Calculated properties

ScPd2Ni (P4/mmm), no spin / DFT-PBEsol / density of states within about 0.4 eV of the Fermi level: 0.960 states/eV per atom / energy relative to the ferromagnetic start: 0.37 meV per Ni atom
Al<sub>4</sub>Ru<sub>2</sub>Ni<sub>4</sub>Co (P3m1, No. 156) / DFT-HSE06 / density of states within about 0.4 eV of the Fermi level: 0.280 states/eV per atom / spin polarisation near the Fermi level: -10.97 % / largest spin moment on one atom: 1.675 μB
NpB<sub>2</sub>Ge (R-3m, No. 166) / HISS / density of states within about 0.4 eV of the Fermi level: 0.248 states/eV per atom / spin polarisation near the Fermi level: 9.28 % / largest spin moment on one atom: 3.562 μB
Sn<sub>3</sub>AuPd<sub>12</sub> (P4/mmm, No. 123), uniaxially strained by +2% along [001], zero transverse strain / DFT-PBEsol / density of states within about 0.4 eV of the Fermi level: 0.753 states/eV per atom / energy relative to the unstrained cell: 4.154 meV/atom / uniaxial stress, positive in tension: 4.274 GPa
Ni<sub>2</sub>RhCr (F222, No. 22) / mBEEF / density of states within about 0.4 eV of the Fermi level: 0.999 states/eV per atom / spin polarisation near the Fermi level: -16.59 % / largest spin moment on one atom: 2.947 μB
Au6ZnGa (Cmmm) / DFT-PBEsol / density of states within about 0.4 eV of the Fermi level: 0.280 states/eV per atom / energy relative to the Fmmm order: 0.248 meV/atom
Mo<sub>2</sub>TiSi<sub>3</sub>C<sub>6</sub> (P3m1, No. 156) / DFT-HSE06 / density of states within about 0.4 eV of the Fermi level: 0.232 states/eV per atom
Ti6MnCo (Cmmm) / BEEF-vdW / density of states within about 0.4 eV of the Fermi level: 1.285 states/eV per atom
Pd<sub>4</sub>Nb<sub>3</sub>Si<sub>4</sub> (Immm, No. 71) / DFT-r2SCAN / density of states within about 0.4 eV of the Fermi level: 0.533 states/eV per atom
VW3Se5Te3 (P3m1) / rVV10 / density of states within about 0.4 eV of the Fermi level: 0.539 states/eV per atom / spin polarisation near the Fermi level: 7.90 % / largest spin moment on one atom: 0.834 μB
AgNi (Pmma, No. 51), alternating spin-up and spin-down (100) planes / DFT-PBEsol (remark: doubtful) / density of states within about 0.4 eV of the Fermi level: 1.518 states/eV per atom / largest spin moment on one atom: 0.285 μB
MoW<sub>5</sub>N<sub>6</sub> (P3m1, No. 156) / rVV10 / density of states within about 0.4 eV of the Fermi level: 0.676 states/eV per atom
SnSi<sub>2</sub>O<sub>4</sub> (Pmc2<sub>1</sub>, No. 26) / MVS / density of states within about 0.4 eV of the Fermi level: 0.105 states/eV per atom
Ru<sub>6</sub>TiSi<sub>5</sub> (Cmmm, No. 65), [010] axis strained uniaxially by +1% / OFR2 / density of states within about 0.4 eV of the Fermi level: 0.191 states/eV per atom
PtTaGe (Pnma, No. 62) / HSE03+SOC / density of states within about 0.4 eV of the Fermi level: 0.430 states/eV per atom
Ta2NbW5 (Amm2) / DFT-HSE06 / density of states within about 0.4 eV of the Fermi level: 0.470 states/eV per atom
MoZrSi (Pnma, No. 62), (100)-plane biaxial strain: +2%, cell clamped out of plane / DFT-PBEsol / density of states within about 0.4 eV of the Fermi level: 0.498 states/eV per atom / energy relative to the unstrained cell: 16.79 meV/atom / mean in-plane stress, positive in tension: 7.911 GPa
ordered WSe<sub>1.6</sub>Te<sub>0.4</sub> (P3m1, No. 156) / DFT (LDA) / density of states within about 0.4 eV of the Fermi level: 0.445 states/eV per atom
ordered Hf<sub>1.5</sub>Zr<sub>0.5</sub>CS (P3m1, No. 156) / DFT-r2SCAN / density of states within about 0.4 eV of the Fermi level: 0.201 states/eV per atom
LiGdMg<sub>2</sub> (I4/mmm, No. 139) / DFT-r2SCAN / density of states within about 0.4 eV of the Fermi level: 0.571 states/eV per atom / shear modulus (Hill average): 11.91 GPa / Young's modulus (Hill average): 31.67 GPa / highest zone-centre vibration of the computed cell: 273.8 cm⁻¹ / largest spin moment on one atom: 7.714 μB / Poisson's ratio (Hill average): 0.330
WMo2TiSe8 (P3m1), +3.6% uniaxial strain along [11-20], other dimensions held / r2SCAN+D3(BJ) / density of states within about 0.4 eV of the Fermi level: 0.156 states/eV per atom / energy relative to the unstrained cell: 13.44 meV/atom / uniaxial stress, positive in tension: 5.513 GPa
NpSi<sub>2</sub> (C2/c, No. 15) / DFT (LDA) / density of states within about 0.4 eV of the Fermi level: 1.883 states/eV per atom / largest spin moment on one atom: 3.190 μB
Al<sub>4</sub>SnNi<sub>7</sub> (P-3m1, No. 164) / DFT-r2SCAN / density of states within about 0.4 eV of the Fermi level: 0.524 states/eV per atom
ordered Co<sub>2</sub>Si<sub>0.5</sub>Ge<sub>0.5</sub> (Pmc2<sub>1</sub>, No. 26), lattice parameters set to Ru<sub>4</sub>SiGe values / DFT-HSE06 / density of states within about 0.4 eV of the Fermi level: 0.224 states/eV per atom / spin polarisation near the Fermi level: 11.07 % / largest spin moment on one atom: 1.966 μB
V<sub>2</sub>Ta<sub>2</sub>NiCo<sub>6</sub> (P3m1, No. 156) / DFT-HSE06 / density of states within about 0.4 eV of the Fermi level: 0.411 states/eV per atom
Ta2MnSe4 (C2/m), spins 120° spiral / DFT-PBEsol / density of states within about 0.4 eV of the Fermi level: 0.411 states/eV per atom / largest spin moment on one atom: 3.878 μB / energy relative to the parallel start: -52.25 meV per Mn atom
PdPtRhW (P4mm, No. 99) / DFT (LDA) / density of states within about 0.4 eV of the Fermi level: 0.818 states/eV per atom
MgNi<sub>12</sub>Si<sub>3</sub> (P4/mmm, No. 123) / WC / density of states within about 0.4 eV of the Fermi level: 0.909 states/eV per atom / largest spin moment on one atom: 0.003 μB
In4CuO7 (C2/m), on the lattice of Y4CuO7 / DFT-r2SCAN / density of states within about 0.4 eV of the Fermi level: 0.073 states/eV per atom
Mo<sub>2</sub>V<sub>4</sub>MnTi (Pmmn, No. 59), -0.8% equibiaxial strain in (001) / DFT-r2SCAN / density of states within about 0.4 eV of the Fermi level: 1.021 states/eV per atom / energy relative to the unstrained cell: 1.639 meV/atom / mean in-plane stress, positive in tension: -2.258 GPa
Sn<sub>2</sub>Mn<sub>3</sub> (Pnma, No. 62), -1.5% equibiaxial strain in (001) / DFT-HSE06 / density of states within about 0.4 eV of the Fermi level: 0.362 states/eV per atom / spin polarisation near the Fermi level: -12.21 % / largest spin moment on one atom: 4.326 μB; vs experimental value: unstrained Sn2Mn3 (Pnma): ordered moment 3 μB (powder, for Mn, neutron diffraction at low temperature)
Sc<sub>5</sub>Ge<sub>3</sub> (P6<sub>3</sub>/mcm, No. 193), -1.5% equibiaxial strain in (0001) / DFT (LDA) (remark: doubtful: the average over energy may be far from the value at the Fermi level itself, and can even change the other way) / density of states within about 0.4 eV of the Fermi level: 0.675 states/eV per atom